Calculated properties

magnesium telluride (MgTe) (F-43m, cubic) by PBE -> cell volume per atom 34.4 Å^3/atom; vs experiment: MgTe (P63mc): volume 33.00 Å³/atom (diffraction)